Simulation summary

Sn$_{6}$C$_{5}$Ge (space group P3m1), N$_{\mathrm{C}}$ (site 2 of 5), doped with 20% nitrogen | DFT (r2SCAN) (remark: doubtful: the average over energy may be far from the value at the Fermi level itself, and can even change the other way) | density of states within about 0.4 eV of the Fermi level 0.264 states/eV per atom
ordered Hf$_{0.5}$Ti$_{0.5}$N (space group P3m1), O$_{\mathrm{N}}$ (site 4 of 6), doped with 5.56% oxygen | DFT-PBEsol | lattice constant a 3.095 Å | lattice constant c 15.05 Å | mean distance from the doped site to its 6 nearest neighbours 2.269 Å | change in volume per atom 0.191 %
ordered Sn$_{0.125}$Ge$_{0.875}$S$_{0.125}$Se$_{0.875}$ (space group Pm), v$_{\mathrm{Se}}^{×}$ (site 4 of 7), vs. pure elements, 32 atoms/cell | LAK (remark: doubtful: it includes the strain energy of another functional's geometry) | defect formation energy 1.1 eV
C16 Zr$_{2}$Ni(101) surface, d$_{slab}$ = 6.1 Å | DFT (r2SCAN) | density of states within about 0.2 eV of the Fermi level 1.112 states/eV per atom
D022 VAl$_{3}$, Si$_{\mathrm{Al}}$ (site 1 of 2), site fraction 1/27 | DFT (r2SCAN) | density of states within about 0.4 eV of the Fermi level 0.214 states/eV per atom
Mn$_{2}$AsPS$_{6}$, freestanding sheet | DFT-PBEsol (remark: doubtful: the cell and its end members may not have kept one structure) | energy of mixing from MnPS3 and MnAsS3 as such sheets -37.48 meV/atom
TiN (space group I4/mmm), neutral Ti vacancy, under -4.5% of biaxial strain in the (001) plane, 32-atom cell | DFT (LDA) | mean outward shift of the defect site's first shell of neighbours 0.009 Å | largest shift of a host atom 0.069 Å
TaSi$_{2}$ (space group I4/mmm) | DFT (LDA) | density of states within about 0.2 eV of the Fermi level 0.287 states/eV per atom
Cu2Sb-type MnAlGe (space group P4/nmm), (100) surface, 9.6 Å film | DFT-PBEsol | work function 4.6 eV
ScSi$_{2}$NbO$_{8}$ (space group I$\bar{4}$m2), Ge$_{\mathrm{Si}}$ (site 1 of 2), site fraction 1/6 | DFT (r2SCAN) | computed widest gap near the Fermi level 3.307 eV | computed gap between filled and empty levels 3.307 eV
tetragonal SrTiO$_{3}$(100) surface (space group I4/mcm), d$_{slab}$ = 8.3 Å | DFT-PBE | computed band gap 2.4 eV; vs experiment: bulk SrTiO3 (perovskite, I4/mcm): band gap = 3.26 eV (single crystal, 3 K, optical absorption)
TiAlC2 (space group R-3m) | DFT-PBE | lowest optical phonon at the zone centre (negative if imaginary) 208.0 cm⁻¹
GeSnO4 (space group Cmmm), (010) surface, 9.8 Å film | HSE06@PBE | electron affinity 6.1 eV
ordered In$_{0.5}$GaAl$_{0.5}$AsN (space group Cm) | PET-OMAD-S (machine-learned potential) | energy of formation -0.2 eV/atom
Cd$_{2}$TiSnO$_{6}$ (space group R3), H$_{\mathrm{i}}^{×}$, vs. pure elements, 40 atoms/cell | DFT (LDA) (remark: doubtful: it includes the strain energy of another functional's geometry) | defect formation energy 0.4 eV
ordered CaTe$_{0.25}$Se$_{0.75}$ (space group Pm$\bar{3}$m) | PET-MAD-S 1.6 (machine-learned potential) | elastic Debye temperature 315.5 K